Computed values

| Compound | Symmetry | System | Functional | Remark | Theoretical energy gap [eV] | experimental value |
|---|---|---|---|---|---|---|
| IrV3 (1 1 0) | Fm-3m | 10.5 Å slab | GAM | - | 0.0 | bulk IrV3 (A15, Pm-3n): band gap = 0 eV (a metal, no gap) |
| Zn3Fe4 | - | (001) thin film, approximately 10 Å thick, {100} in cubic notation | DFT-LDA | - | 0.0 | - |
| Zn2Sc2O5 (10-10) | P-3m1 | 8.3 Å slab | r2SCAN meta-GGA | - | 2.4 | - |
| In6Ag7 | R-3m | - | HSE12 | - | 0.0 | - |
| La4Ba2Sb3O2 (1 0 1) | I4/mmm | 14.5 Å slab | WC | - | 0.0 | - |
| Ga3In5Te2Se4S2 | Pm | - | r2SCANh | - | 1.5 | - |
| SnInAu2Ba | - | (100) thin film, about 9 Å thick, with palladium in place of the outermost gold | DFT-LDA | - | 0.0 | - |
| Zr3TiVN5 | Imm2 | - | HSE06 hybrid DFT | not the ground state | 0.0 | - |
| Mn2YPN (1 0 0) | Cmcm | 3.6 Å slab | r2SCAN+rVV10 | - | 0.0 | - |
| B4CO4 (1 1 0) | I-4 | 4.0 Å slab | HSE06 hybrid DFT | - | 5.2 | - |
| WP2 | C2/m | (010) surface, 4.7 Å film | r2SCAN meta-GGA | - | 0.0 | bulk WP2 (Cmc21): band gap = 0 eV (a metal, no gap) |
| TiSrN2 (1 0 0) | P4/nmm | 9.6 Å slab | HSE12+SOC | - | 2.9 | bulk TiSrN2 (P4/nmm): band gap = 1.63 eV (polycrystal, optical absorption edge) |
| SnBa6GeO2 | Fm-3m | - | DFT (PBEsol) | - | 0.0 | - |
| Mo2Si3C5 (0 1 0) | Imm2 | 7.6 Å slab | HSE06 hybrid DFT | - | 0.0 | - |
| Ga3Rh (1 0 0) | P42/mnm | 9.7 Å slab | HSE06 hybrid DFT | - | 0.0 | - |
| Nb3Ti2N5 (0 0 1) | C2/m | 9.7 Å slab | r2SCAN+SOC | - | 0.0 | - |
| A-lanthanum sesquioxide | - | - | HSE06 hybrid DFT | - | 5.3 | band gap = 5.4 eV (single crystal, optical absorption edge) |
| Al4CS4 | Cmc21 | - | r2SCAN0 | - | 4.5 | - |
| CoMnTe2 | P-4m2 | - | TM | - | 0.0 | - |
| Ta4FeRh | - | (101) film, about 8 Å thick, with Ru for the outermost Fe | SG4 | - | 0.0 | - |
| Cu4Ag3 (0 1 0) | Cm | 4.1 Å slab | HSE06 hybrid DFT | - | 0.0 | - |
| Ca4Mg | I4/m | (110) surface, 6.8 Å film | HSE06 hybrid DFT | - | 0.0 | - |
| MoZnF6 | C2/m | - | rVV10 | - | 0.1 | - |
| Zr2Ni4InGa | P-3m1 | (10-10) surface, 3.6 Å film | DFT (PBEsol) | - | 0.0 | - |
| Zn5Pd4Rh | P4/mmm | - | DFT (PBEsol) | - | 0.0 | - |
| SnSr2O2S2 (0 1 0) | C2/m | 9.5 Å slab | HSE06 hybrid DFT | - | 2.6 | - |
| Pd4PtRh | - | (001) thin film, thickness ≈ 13 Å, indices referred to the ordered cell | HSE06 hybrid DFT | - | 0.0 | - |
| Heusler AlRh2Mn | - | - | HISS | - | 0.0 | - |
| GeTe | P21 | - | HSE06+D3(BJ) | - | 0.0 | GeTe (R3m): optical gap = 0.5 eV |
| AlY6Te2 (10-10) | P-62m | 21.3 Å slab | HSE06 hybrid DFT | - | 0.0 | - |
| Pb4SnSe3Te2 | I4mm | - | r2SCAN-L | - | 0.6 | - |
| NiIrY2 | Fm-3m | - | r2SCAN meta-GGA | - | 0.0 | - |